DFT results

| crystal | symmetry | functional | V/N [Å^3/atom] | observed |
|---|---|---|---|---|
| NbCu$_{2}$Pt | P4/mmm | PET-MAD-S 1.6 (machine-learned potential) | 14.4 | - |
| TaTiCN | P-6m2 | TPSS | 10.8 | - |
| Ba2P2O7 | C2/m | AM05 | 16.4 | Ba2P2O7 (Pnma): volume = 16.36 Å³/atom (296 K, diffraction) |
| Tl4H4TeSe3 | P1 | rVV10 | 27.2 | - |
| CdPbN2 | I-42d | r2SCAN | 17.0 | - |
| Zn$_{3}$AsI$_{3}$ | Pm | r2SCAN | 31.3 | - |
| NbCo4Al | F-43m | r2SCAN | 11.9 | - |
| Ga$_{4}$AlP$_{4}$As | Imm2 | PBEsol+SOC | 20.7 | - |